Simulation summary

| Formula | Space group | lab value | Functional | Remark | Average volume per atom [A^3/atom] |
|---|---|---|---|---|---|
| RuFeP2 | Pmc21 | - | SevenNet-0 (machine-learned potential) | doubtful: it relaxed to a cell whose proportions differ from the given one's by over 8% | 12.5 |
| Cu4SiGeTe6 | Cm, No. 8 | - | GGA-PBEsol | - | 25.8 |
| AgZnPO4 (silver zinc phosphate) | I-4, No. 82 | AgZnPO4 (P21/c): volume 14.08 Å³/atom (296 K, diffraction) | GGA-PBEsol | - | 14.0 |
| Fe2Pt4Ni3 | C2/m, No. 12 | - | GGA-PBEsol | - | 12.9 |
| Sc6Ir3RhSn2 | I4mm | - | SevenNet-0 (machine-learned potential) | - | 19.0 |
| PdAlPb | F-43m | - | PET-OMat-S (machine-learned potential) | - | 21.7 |
| Sc5Ga2N7 | C2/m, No. 12 | - | HSE06 hybrid DFT | - | 10.8 |
| Sb3TeSe | P2/m, No. 10 | - | SG4 | - | 28.0 |
| ZnCd5S2SeTe3 | Cm, No. 8 | - | PET-OMat-S (machine-learned potential) | - | 30.5 |
| BeSiP2 | Pmn21, No. 31 | - | HSE06 hybrid DFT | - | 16.6 |
| Be2Zn2STe3 | Pmm2, No. 25 | - | GGA-PBEsol | - | 22.7 |
| Sc2CuS | Cmcm, No. 63 | - | r2SCAN meta-GGA | - | 17.7 |